GeZrO₄ (Cmmm, #65) | DFT-PBE | theoretical density 5.497 g/cm^3 | average nearest-neighbor distance ⟨d_NN⟩ 1.964 Å | unit cell dimension a 6.601 Å | b-axis length 6.751 Å | unit-cell parameter c 3.089 Å | minimum nearest-neighbour distance for Zr 2.074 Å
Ga₂InBN₄ (P3m1, #156) | rev-vdW-DF2 | theoretical density 6.337 g/cm^3 | average nearest-neighbor distance ⟨d_NN⟩ 1.820 Å | unit cell dimension a 3.099 Å | unit-cell parameter c 10.11 Å | mean distance between the indium site and the 3 closest atoms 2.075 Å
RbCaCl3 (Pm-3m) | DFT (LDA) | theoretical density 2.709 g/cm^3 | average nearest-neighbor distance ⟨d_NN⟩ 2.825 Å | unit cell dimension a 5.219 Å | mean distance between the rubidium site and the 12 closest atoms 3.690 Å
InAlPSb (P-4m2, #115) | DFT-r2SCAN | theoretical density 4.479 g/cm^3 | average nearest-neighbor distance ⟨d_NN⟩ 2.550 Å | unit cell dimension a 4.251 Å | unit-cell parameter c 12.09 Å | mean distance between the phosphorus site and the 4 closest atoms 2.521 Å
hafnium vanadium oxide (Hf₃VO₈) (P-4m2, #115) | DFT-PBE | theoretical density 9.031 g/cm^3 | average nearest-neighbor distance ⟨d_NN⟩ 2.028 Å | unit cell dimension a 3.546 Å | unit-cell parameter c 10.44 Å | mean distance between the vanadium site and the 4 closest atoms 1.984 Å
calcite-type TiBO₃ (R-3c, #167) | DFT-PBEsol | theoretical density 3.829 g/cm^3 | average nearest-neighbor distance ⟨d_NN⟩ 1.518 Å | unit cell dimension a 4.663 Å | unit-cell parameter c 14.74 Å | mean distance between the titanium site and the 6 closest atoms 2.054 Å; vs measured: a = 4.672, c = 14.949 Å (diffraction)
tin platinum sulfide (SnPtS₄) (P2/m, #10) | PBE+D3(BJ) | theoretical density 6.108 g/cm^3 | average nearest-neighbor distance ⟨d_NN⟩ 2.428 Å | unit cell dimension a 5.299 Å | b-axis length 3.628 Å | unit-cell parameter c 6.251 Å | β angle of the conventional unit cell 90.77 degrees
magnesium oxide (MgO₂) (Fm-3m, #225) | DFT-PBE | theoretical density 3.063 g/cm^3 | average nearest-neighbor distance ⟨d_NN⟩ 2.148 Å | unit cell dimension a 4.961 Å | minimum nearest-neighbour distance for Mg 2.148 Å; vs measured: MgO2 (Pa-3): density = 3.3 g/cm³
w-BN | DFT-PBEsol | theoretical density 3.501 g/cm^3 | average nearest-neighbor distance ⟨d_NN⟩ 1.560 Å | unit cell dimension a 2.542 Å | unit-cell parameter c 4.205 Å | mean distance between the boron site and the 4 closest atoms 1.564 Å; vs measured: density = 3.48 g/cm³ (wurtzite, 300 K), a = 2.55, c = 4.215 Å (wurtzite (B4), X-ray powder diffraction)
GeBiSbSe₄ (I-4m2, #119) | DFT-PBEsol | theoretical density 6.478 g/cm^3 | average nearest-neighbor distance ⟨d_NN⟩ 2.806 Å | unit cell dimension a 5.709 Å | unit-cell parameter c 11.31 Å | first-shell ⟨d⟩ at the Se site 2.851 Å
zinc-blende AlAs (F-43m), -2.4% uniaxial strain along [001] | DFT-PBE | theoretical density 3.624 g/cm^3 | average nearest-neighbor distance ⟨d_NN⟩ 2.476 Å | minimum first-shell distance around As 2.476 Å | distance from As to its farthest first-shell neighbor 2.476 Å | strain averaged over the two transverse directions 0.797 %; vs measured: unstrained AlAs (cubic, F-43m): density = 3.731 g/cm³ (single crystal)
ruthenium hydride (RuH₃) (R-3c, #167), pressurized to 12 GPa | DFT-PBE | theoretical density 8.301 g/cm^3 | average nearest-neighbor distance ⟨d_NN⟩ 1.784 Å | minimum first-shell distance around Ru 1.938 Å | distance from Ru to its farthest first-shell neighbor 1.938 Å | (V − V_0)/V_0 -19.65 %
SiWO₄ (Cmmm, #65) | DFT-PBEsol | theoretical density 8.139 g/cm^3 | average nearest-neighbor distance ⟨d_NN⟩ 1.813 Å | unit cell dimension a 6.363 Å | b-axis length 6.601 Å | unit-cell parameter c 2.680 Å | mean distance between the tungsten site and the 6 closest atoms 2.023 Å
indium gallium yttrium nitride (InGa₂YN₄) (P-42m, #111) | DFT-PBEsol | theoretical density 5.988 g/cm^3 | average nearest-neighbor distance ⟨d_NN⟩ 2.035 Å | unit cell dimension a 4.750 Å | unit-cell parameter c 4.906 Å | mean distance between the yttrium site and the 4 closest atoms 2.201 Å
intermetallic Fe₂CoPt (Pmmm, #47) | DFT-PBEsol | theoretical density 12.48 g/cm^3 | average nearest-neighbor distance ⟨d_NN⟩ 2.494 Å | unit cell dimension a 2.641 Å | b-axis length 3.518 Å | unit-cell parameter c 5.239 Å | mean distance between the platinum site and the 12 closest atoms 2.617 Å
cesium sodium indium iodide (Cs₂NaInI₆) (P4/mmm, #123) | DFT-PBEsol | theoretical density 4.449 g/cm^3 | average nearest-neighbor distance ⟨d_NN⟩ 3.127 Å | unit cell dimension a 6.017 Å | unit-cell parameter c 12.01 Å | mean distance between the sodium site and the 6 closest atoms 3.082 Å
barium copper phosphide (BaCuP) (P6₃/mmc, #194) | DFT-PBEsol | theoretical density 5.708 g/cm^3 | average nearest-neighbor distance ⟨d_NN⟩ 2.688 Å | unit cell dimension a 4.124 Å | unit-cell parameter c 9.160 Å | mean distance between the barium site and the 12 closest atoms 3.303 Å; vs measured: a = 4.239 Å (X-ray diffraction)
Ti2TaMoSi4 (Pmm2) | DFT-r2SCAN | theoretical density 6.731 g/cm^3 | average nearest-neighbor distance ⟨d_NN⟩ 2.612 Å | unit cell dimension a 3.019 Å | b-axis length 8.114 Å | unit-cell parameter c 4.884 Å | mean distance between the tantalum site and the 12 closest atoms 2.802 Å
Zr₂GeSiO₈ (C2/m, #12) | DFT-r2SCAN | theoretical density 5.309 g/cm^3 | average nearest-neighbor distance ⟨d_NN⟩ 1.870 Å | unit cell dimension a 9.219 Å | b-axis length 6.037 Å | unit-cell parameter c 4.623 Å | β angle of the conventional unit cell 91.42 degrees
In2AlSb3 (C2221) | DFT-r2SCAN | theoretical density 5.198 g/cm^3 | average nearest-neighbor distance ⟨d_NN⟩ 2.733 Å | unit cell dimension a 6.427 Å | b-axis length 19.25 Å | unit-cell parameter c 6.422 Å | mean distance between the indium site and the 4 closest atoms 2.832 Å
SnHfO4 (Cmmm) | DFT-PBE | theoretical density 7.882 g/cm^3 | average nearest-neighbor distance ⟨d_NN⟩ 2.093 Å | unit cell dimension a 6.847 Å | b-axis length 6.897 Å | unit-cell parameter c 3.223 Å | mean distance between the tin site and the 6 closest atoms 2.100 Å
ordered Mg₀.₂₅Zn₀.₇₅Se (R-3m, #166) | DFT-PBE | theoretical density 5.637 g/cm^3 | average nearest-neighbor distance ⟨d_NN⟩ 2.693 Å | unit cell dimension a 3.821 Å | unit-cell parameter c 37.49 Å | mean distance between the selenium site and the 6 closest atoms 2.703 Å
γ-ZrH | DFT-PBE | theoretical density 5.845 g/cm^3 | average nearest-neighbor distance ⟨d_NN⟩ 2.046 Å | unit cell dimension a 3.229 Å | unit-cell parameter c 5.025 Å | mean distance between the zirconium site and the 4 closest atoms 2.046 Å; vs measured: a = 3.243, c = 4.948 Å (diffraction)
double perovskite Ba₂ZnMoO₆, (001)-plane biaxial strain: -2.25% | DFT-PBEsol | theoretical density 6.860 g/cm^3 | average nearest-neighbor distance ⟨d_NN⟩ 2.101 Å | minimum first-shell distance around O 1.906 Å | distance from O to its farthest first-shell neighbor 2.213 Å | ε_⊥ (normal to the (001) plane) 2.736 %
intermetallic RhMoAl₂ (P4/mmm, #123) | DFT-PBE | theoretical density 7.272 g/cm^3 | average nearest-neighbor distance ⟨d_NN⟩ 2.660 Å | unit cell dimension a 4.453 Å | unit-cell parameter c 2.911 Å | mean distance between the molybdenum site and the 8 closest atoms 2.660 Å
NbZrGe₂Si₈ (Amm2, #38) | DFT-r2SCAN | theoretical density 4.403 g/cm^3 | average nearest-neighbor distance ⟨d_NN⟩ 2.505 Å | unit cell dimension a 7.229 Å | b-axis length 3.548 Å | unit-cell parameter c 16.29 Å | mean distance between the germanium site and the 10 closest atoms 2.985 Å
ordered LiCl₀.₅I₀.₅ (R-3m, #166) | DFT-PBE | theoretical density 3.295 g/cm^3 | average nearest-neighbor distance ⟨d_NN⟩ 2.759 Å | unit cell dimension a 3.987 Å | unit-cell parameter c 19.35 Å | mean distance between the lithium site and the 6 closest atoms 2.815 Å
strontium hafnium tin oxide (Sr₂HfSnO₆) (I4/m, #87) | DFT-PBEsol | theoretical density 7.069 g/cm^3 | average nearest-neighbor distance ⟨d_NN⟩ 2.164 Å | unit cell dimension a 5.698 Å | unit-cell parameter c 8.226 Å | mean distance between the tin site and the 6 closest atoms 2.057 Å
NaScZr2O6 (P4/mmm) | DFT-PBEsol | theoretical density 4.366 g/cm^3 | average nearest-neighbor distance ⟨d_NN⟩ 2.173 Å | unit cell dimension a 4.005 Å | unit-cell parameter c 8.213 Å | mean distance between the scandium site and the 12 closest atoms 2.666 Å
gamma-MoC (P-6m2) | DFT-PBEsol | theoretical density 8.810 g/cm^3 | average nearest-neighbor distance ⟨d_NN⟩ 2.182 Å | unit cell dimension a 2.892 Å | unit-cell parameter c 2.809 Å | mean distance between the molybdenum site and the 6 closest atoms 2.182 Å; vs measured: density = 8.774 g/cm³ (WC type, 298 K, theoretical, from lattice constants), a = 2.9 Å (γ, hexagonal)
scandium yttrium gallium nitride (Sc₂YGa₃N₆) (Cm, #8) | DFT-PBE | theoretical density 5.592 g/cm^3 | average nearest-neighbor distance ⟨d_NN⟩ 2.058 Å | unit cell dimension a 9.794 Å | b-axis length 4.553 Å | unit-cell parameter c 6.428 Å | β angle of the conventional unit cell 102.0 degrees
ordered MnS₀.₅Se₀.₅ (P4mm, #99) | rev-vdW-DF2 | theoretical density 5.276 g/cm^3 | average nearest-neighbor distance ⟨d_NN⟩ 2.272 Å | unit cell dimension a 3.533 Å | unit-cell parameter c 5.572 Å | mean distance between the manganese site and the 8 closest atoms 2.401 Å